DFT results

Cd5S3Te2 (R3m), (11-20) surface, 8.6 Å film by DFT (r2SCAN) -> electron affinity (EA) 4.0 eV
Ba1 Cl4 Sr1 (R-3m) by MACE-MPA-0 (machine-learned potential) -> lowest q = 0 optical phonon frequency ν_opt (minus sign if imaginary) 54.83 cm^-1
(100)-oriented Al1 Au2 Ca2 surface (C2/c), 9.8 Å film by DFT (r2SCAN) (remark: doubtful) -> work function Φ 2.8 eV
Ti2MoAl, (110) film, about 14 Å thick, with Nb for the outermost Ti by DFT (r2SCAN) -> work function Φ 4.9 eV
Al5 Pd2 Zr1, slab model of the (100) surface, about 10 Å thick (on the ordered crystal's own axes) by DFT-PBEsol -> mean density of states in a window of roughly ±0.2 eV centred on EF 0.381 states/eV per atom
(100)-oriented Mo5 Nb1 Ta2 surface (I4/mmm), 11.2 Å film by hybrid DFT (HSE06) -> work function Φ 4.6 eV
LaTi2Zn9 (R-3m), Zr substituting for Ti, 12.5% Zr by DFT-PBEsol -> mean density of states in a window of roughly ±0.4 eV centred on EF 0.597 states/eV per atom, spin polarisation near the Fermi level -9.76 %, total spin magnetic moment of the cell 8.562 μB, maximum local spin moment 0.885 μB
Mo1 Nb2 Se8 W1 (Pmm2) by r2SCAN+D3(BJ) -> mean density of states in a window of roughly ±0.4 eV centred on EF 0.476 states/eV per atom, arithmetic mean of the Voigt and Reuss shear moduli 30.92 GPa, modulus of elasticity (Hill average) 76.85 GPa, alloy formation enthalpy from the Pmma parent compounds NbMoSe4 and NbWSe4 -0.120 meV per atom, Poisson's ratio from the Hill-averaged bulk and shear moduli 0.243
RuPt4Pd (P4/mmm) by DFT-PBEsol -> mean density of states in a window of roughly ±0.4 eV centred on EF 1.302 states/eV per atom
CaCoPdGe2 (I-4m2), (100) surface, 8.1 Å film by DFT-PBEsol -> net spin moment 0.0 μB per atom
Hg1 S2 Se2 Zn3 (P3m1) by DFT (r2SCAN) -> lattice constant a 3.978 angstrom, length of lattice vector c 26.43 angstrom
ZnSi3O7 (Cc), neutral Zn interstitial, 44-atom cell by DFT-PBEsol -> computed largest eigenvalue gap in the neighborhood of the Fermi level 2.849 eV, computed E_gap (HOMO-LUMO) 2.849 eV
As2 Cs2 Ge1 (Ibam), Te atom occupying an As lattice site, 1 in 12 by hybrid DFT (HSE06) -> lattice constant a 7.757 angstrom, b 14.76 angstrom, length of lattice vector c 6.713 angstrom, average distance from the impurity site to the 2 nearest atoms 2.887 angstrom, lattice volume change on a per-atom basis 1.918 %
Br7 I1 Li2 Y2 (Cm) by r2SCAN+D3(BJ) -> ΔEf -2.1 eV/atom
(0001)-oriented hexagonal LaH3O3 surface (P6_3/m), 5.7 Å film by r2SCAN+D3(BJ)+SOC -> IP 5.7 eV
Co2 Ga1 Ir2 Ti2 Zn1 (P-4m2), Li atom occupying a Zn lattice site, 1 in 4 by r2SCAN+rVV10 -> mean density of states in a window of roughly ±0.4 eV centred on EF 0.348 states/eV per atom, spin polarisation near the Fermi level 44.93 %, total spin magnetic moment of the cell 3.688 μB, maximum local spin moment 1.044 μB
Ca1 N2 O4 Sr1 Ta2 (Pm) by DFT-PBEsol -> ΔEf -2.5 eV/atom
Bi2 Se3 (Cm) by rVV10 -> V/N 30 A^3/atom [expt.: Bi2 Se3 (R-3m): volume = 28.38 Å³/atom (diffraction)]
Ag2 Cu1 In1 Se4 Ti1 (P-42m) by DFT-PBEsol -> ΔEf -0.4 eV/atom
double perovskite La2NiRuO6, Fe atom occupying a Ni lattice site, 1 in 4 by PBE0 (remark: doubtful: the run may have ended in a false, metastable or unconverged electronic or spin state) -> computed largest eigenvalue gap in the neighborhood of the Fermi level 0.513 eV
Au5Ag2In3 (C2/c), (001) surface, 5.2 Å film by SOGGA -> work function Φ 4.3 eV
Cu2 Ga7 Sr3 (C2/m), Mn atom occupying a Cu lattice site, 1 in 6 by DFT-PBEsol -> substitutional energy 0.7 eV
S1 Se5 Sn2 Zr1 (Cm), free-standing 2D crystal, 2 layers by HSE06+D3 -> average nearest-neighbour interatomic distance 2.630 angstrom, thickness d from the bottommost to the topmost atom 9.731 angstrom, mean interlayer spacing ⟨d⟩ 6.386 angstrom
(11-20)-oriented As1 C1 Nb1 Ti1 surface (P-3m1), 8.1 Å film by PET-MAD-S 1.6 (machine-learned potential) -> γ_surf 2.4 J m⁻²